First-principles data

Formula	Space group	System	Method	Remark	Result	experiment
zirconium(IV) sulfide	Fm-3m	-	WC	doubtful: it includes the strain energy of another functional's geometry	formation energy from the elements -1.4 eV atom⁻¹	ZrS2 (P-3m1): formation enthalpy = -135.3 kcal/mol (298 K)
LiInO2	I41/amd	-1% uniaxial strain along [001]	DFT-PBE	without LO-TO splitting	highest Γ-point phonon frequency 520 cm^-1	-
Ba2GaSbO6	P4/mmm	-	DFT-r2SCAN	without LO-TO splitting	highest Γ-point phonon frequency 655 cm^-1	-
ordered Zr0.75Hf0.25O2	Amm2	-	DFT-PBEsol	-	atomic volume 11 Å³/atom	-
silver gallium telluride	P4/mmm	at a pressure of 1 GPa	PET-OMat-S (machine-learned potential)	-	atomic volume 25 Å³/atom	AgGaTe2 (I-42d) at ambient pressure: volume = 29.51 Å³/atom (diffraction)
NaCl-type cerium monoxide	-	(111) biaxial strain, ε∥ = -1.5%, ε⊥ = 0	PBE+SOC	-	computed band gap 0.0 eV	-
HgZnSe2	P3m1	-	DFT (LDA)	doubtful	elastic stiffness constant C44 17.92 GPa; VRH Poisson's ratio 0.356; vL (polycrystal) 3.519 km s⁻¹; polycrystalline transverse sound velocity 1.663 km s⁻¹; elastic-constant Debye temperature TD 190.9 K	-
CdCl2-type cobalt(II) chloride	R-3m	-	r2SCAN+rVV10	-	elastic stiffness constant C44 6.86 GPa; largest on-site spin moment 2.602 μB; VRH Poisson's ratio 0.281	ordered moment = 3 μB (rhombohedral, for Co, neutron diffraction)
brookite TiO2	Pbca	+1% biaxial strain in the (001) plane	DFT-PBE	-	harmonic mean of the directional hole effective masses 1.514 mₑ	unstrained TiO2 (anatase, I41/amd): hole mass = 0.8 m_e (298 K)
thenardite (sodium sulphate)	-	uniaxially strained by +2% along [100]	DFT (LDA)	-	atomic volume 12 Å³/atom	unstrained Na2SO4 (Fddd): volume = 12.67 Å³/atom (diffraction)
CsCl-type YZn	-	under biaxial strain of -1% in the (111) plane	DFT-r2SCAN	-	wavenumber of the lowest-lying optical phonon at the Brillouin zone centre (negative if imaginary) 146.0 cm^-1	-
silver telluride AgTe	F-43m	at the lattice parameters of AgSe	PBE+D3(BJ)	-	DOS near EF (about ±0.2 eV) 0.640 states/eV per atom; mean Fermi speed 7.320 10⁵ m/s; elastic stiffness constant C11 102.4 GPa; elastic stiffness constant C12 127.2 GPa; elastic stiffness constant C44 -21.11 GPa	-
PdNi2C2	Cmcm	-	DFT-PBE	-	a 2.685 angstrom; unit-cell parameter b 10.56 angstrom; unit-cell edge length c 14.93 angstrom	-
ordered Sc2Se0.5Te2.5	R-3m	-	rev-vdW-DF2	-	atomic volume 28 Å³/atom	-
rock salt potassium chloride	-	-	GW (G0W0@PBE)	-	computed band gap 7.9 eV	band gap = 8.5 eV (rock-salt, approximate)
titanium vanadium oxide Ti3VO8	Immm	uniaxially strained by -0.5% along [010]	DFT-PBE	-	largest on-site spin moment 0.879 μB; energy difference ΔE with respect to the unstrained lattice 0.371 meV atom⁻¹; σ_uniaxial (tensile > 0) -1.926 GPa	-